First-principles data

Within DFT-HSE06, BaPb3O4 (space group P-62c) is found to have a calculated minimum direct band gap of 2.92 eV.
NdPt3 (space group Pm-3m) was studied in DFT-r2SCAN (remark: 4f moments left out), where its net magnetization equals 0.0 μ_B/atom.
Within DFT-r2SCAN, the (201) surface of OsMo17N36 (space group Cm) (remark: may be polar) is found to have an E_surf of 2.1 J/m².
half-Heusler GdPdBi(110) was studied in DFT-r2SCAN, where its E_surf equals 1.1 J/m².
Within DFT-r2SCAN, Ta2MoBe2(100) (space group P4/mbm) is found to have a work function of 4.3 eV.
ordered Sn0.25Ge0.75O2(001) (space group Immm) was studied in DFT-r2SCAN, where its IP equals 7.7 eV.
Within TASK, KLaPdO3 (space group C2/m) is found to have a calculated Eg^dir − Eg (TASK) of 0.61 eV.
LiSrGaN2 (space group P21/c) was studied in DFT-r2SCAN, where its crystal density equals 4.88 g/cm3, its energy above the lowest-energy combination of other phases equals 11 meV/atom and its cohesive energy equals 3.90 eV per atom. When LiSrGaN2 (monoclinic) is measured, the density is 4.914 g/cm³ (173 K, calculated from X-ray cell).
Sc4Sn3 (space group I-43d) was studied in r2SCAN+rVV10, where its volume per atom equals 24 Å³ per atom.
Ce3Pd6Sb5 (space group Pmmn) was studied in DFT-r2SCAN, where its net magnetization equals 0.0 μ_B/atom.
Ag2In2TeS3 (space group C2) was studied in r2SCAN+rVV10, where its formation energy from the elements equals -0.5 eV per atom.
Within DFT-HSE06, LiGe2N3 (space group Cmc2_1) is found to have a calculated energy gap of 4.4 eV. Measurements on it find a band gap of 4.16 eV.
TaV3C2(110) (space group Imma) was studied in DFT-r2SCAN, where its E_surf equals 2.7 J/m².
Within DFT-r2SCAN, Ca4AuZr3V8O32 (space group Cm) is found to have a formation energy from the elements of -2.8 eV per atom.
chalcopyrite cadmium tin diarsenide (space group I-42d) was studied in r2SCAN+rVV10, where its minimum site-exchange energy of two unlike atoms equals 0.77 eV.
Within r2SCAN+rVV10, wurtzite indium mononitride is found to have a K0 of 144 GPa. Measurements on InN (P63mc) find a bulk modulus of 140 GPa (wurtzite, 300 K, adiabatic, derived from measured elastic constants).